DFT results

Formula & Space group & Case & experiment & Method & Remark & Result \\
\hline
Ta2Al2O2BrCl7 & P1, No. 1 & - & - & r2SCAN+rVV10 & - & mass per unit volume 4.127 g/cm^3; average distance from each atom to its closest neighbor 2.255 Å; lattice constant a 6.341 Å; b-axis length 7.696 Å; length of lattice vector c 7.988 Å; average Al-site bond length (first coordination sphere) 2.969 Å \\
scheelite SrWO4 & I41/a & +3% shear strain between [001] and [100] & - & vdW-DF & - & energy relative to the unstrained structure 1.411 meV atom⁻¹; shear stress component 0.960 GPa \\
Sc5IrIn4 & P4/mmm, No. 123 & - & - & MACE-MPA-0 (machine-learned potential) & without LO-TO splitting & highest phonon wavenumber at q = 0 (without LO–TO splitting) 233 cm^-1 \\
AuIn2 & Fm-3m, No. 225 & under +3.6% shear between [001] and [110] & - & r2SCAN+SOC & - & shear stress component 1.022 GPa \\
GeSc2S4 & Cmme & - & - & MS2 & doubtful: it includes the strain energy of another functional's geometry & total-energy difference E − E(ordered I-4m2) 7.806 meV atom⁻¹ \\
RhNiAgRu3 & Amm2 & - & - & BEEF-vdW & - & DOS near EF (about ±0.2 eV) 1.683 states/eV per atom \\
NaFeAlH6 & P312, No. 149 & (0001) plane strained biaxially by -1.5% & - & WC & - & directional harmonic mean hole mass ⟨1/mh*⟩⁻¹ 6.121 m0 \\
SrTa2O6 & P4/mmm & -1% biaxial strain in the (001) plane & - & HSE06+BSE & - & median energy of optical excitations 6.713 eV \\
BaNiGe2 & Cmcm, No. 63 & - & - & DFT (PBEsol) & - & DOS near EF (about ±0.2 eV) 0.635 states/eV per atom; polycrystalline shear modulus in the Voigt-Reuss-Hill approximation 37.31 GPa; polycrystalline Young's modulus (Hill) 95.59 GPa; Poisson's ratio (Hill) 0.281; vL (polycrystal) 4.260 km/s; polycrystalline shear wave velocity 2.351 km/s \\
LiAuF2 & R-3m, No. 166 & - & - & SevenNet-0 (machine-learned potential) & - & elastic stiffness coefficient c44 11.16 GPa; Poisson's ratio (Hill) 0.343 \\
Ti3Pd4Si4 & Immm & - & - & DFT (PBEsol) & - & heat of formation -0.79 eV per atom \\
CaTiGe2O7 & C2, No. 5 & (001) plane strained biaxially by -0.5% & - & MACE-MPA-0 (machine-learned potential) & - & mean atomic volume 12.7 Å^3/atom \\
TaV2Si6 & C222, No. 21 & - & - & MACE-MPA-0 (machine-learned potential) & - & polycrystalline shear modulus in the Voigt-Reuss-Hill approximation 149.4 GPa; polycrystalline Young's modulus (Hill) 363.4 GPa; Poisson's ratio (Hill) 0.217; vL (polycrystal) 8.131 km/s; polycrystalline shear wave velocity 4.890 km/s; Debye characteristic temperature from elastic data 679.1 K \\
ZnGaF5 & Immm, No. 71 & ε_[100] = +3%, uniaxial & - & hybrid DFT (HSE06) & - & computed Eg^dir 6.651 eV; stress along the uniaxial loading direction (positive for tension) 5.230 GPa \\
Ag3CuF8 & R-3m, No. 166 & - & - & vdW-DF2 & - & heat of formation -1.66 eV per atom \\
FePt4Zn & P4/mmm & -4.5% biaxial strain in the (001) plane, other dimensions held & - & DFT (r2SCAN) & - & DOS near EF (about ±0.2 eV) 0.441 states/eV per atom; spin polarisation in the vicinity of the Fermi level -24.46 %; highest spin magnetic moment among all atomic sites 3.204 μB; element-resolved orbital moment for the most magnetic element 0.045 μB; energy relative to the unstrained structure 106.8 meV atom⁻¹; average in-plane normal stress (+ tensile, − compressive) -29.92 GPa \\
orthorhombic CrB & - & under +4.5% shear between [001] and [010] & unstrained CrB (orthorhombic, Bf type, Cmcm): band gap = 0 eV (metallic, no gap) & HSE12s & - & computed band gap 0.00 eV \\
C10H12N4O5Se & P1, No. 1 & - & - & HSE06+D3 & doubtful: two programs disagree under rVV10 & directional harmonic mean hole mass ⟨1/mh*⟩⁻¹ 5.103 m0 \\
TiMn2Ga5 & I4/mmm, No. 139 & - & - & DFT (PBEsol) & - & total magnetic moment per atom 0.59 μB/atom \\
Ba2Nb5O9 & P4/mmm, No. 123 & +2.25% biaxial strain in (100), no Poisson relaxation & - & SevenNet-l3i5 (machine-learned potential) & - & energy relative to the unstrained structure 16.00 meV atom⁻¹; average in-plane normal stress (+ tensile, − compressive) 7.718 GPa \\
Zn5SeTe4 & I-4, No. 82 & - & - & Stillinger-Weber (force field) & - & bulk modulus B 62 GPa \\
Ti2SnSi3C6 & P1, No. 1 & - & - & DFT (PBEsol) & - & mean atomic volume 12.1 Å^3/atom \\
V2ReS3Se3 & Cm, No. 8 & - & - & rVV10 & - & mean atomic volume 19.2 Å^3/atom \\
RbKNaBi & P63mc & - & - & DFT (r2SCAN) & - & electron effective mass m* 0.09 m0 \\
CuRh2Se4 & Fd-3m, No. 227 & - & a = 10.264 Å (cubic spinel, 300 K, powder XRD) & DFT (r2SCAN) & - & lattice constant a 10.31 Å; mass per unit volume 7.098 g/cm^3; average distance from each atom to its closest neighbor 2.420 Å \\
MgCr5O8 & F-43m, No. 216 & - & - & DFT (PBEsol) & - & heat of formation -2.02 eV per atom \\
Sc2Pt9Ga & P4/mmm & - & - & MACE-MPA-0 (machine-learned potential) & - & wavenumber of the lowest-lying optical phonon at the Brillouin zone centre (negative if imaginary) 55.00 cm^-1 \\
CaTe & Pm-3m, No. 221 & - & - & hybrid DFT (HSE06) & - & computed Eg^dir 0.405 eV \\
Zr3W3C5 & Cm, No. 8 & (001) plane strained biaxially by +2% & - & LAK & - & DOS near EF (about ±0.4 eV) 0.367 states/eV per atom \\
SiIBr2 & C2/m & - & - & DFT-LDA & - & computed band gap 3.26 eV \\
Kr & Im-3m, No. 229 & - & Kr (Fm-3m): band gap = 11.59 eV & HSE06+D3 & - & computed Eg^dir 8.642 eV; E − E_fcc 3.76 meV atom⁻¹ \\
Ba2RhPdSn4 & Amm2 & -1.5% biaxial strain in the (100) plane & - & DFT (r2SCAN) & doubtful: the k-mesh, or the interpolation on it, may be too coarse & DOS near EF (about ±0.2 eV) 0.429 states/eV per atom \\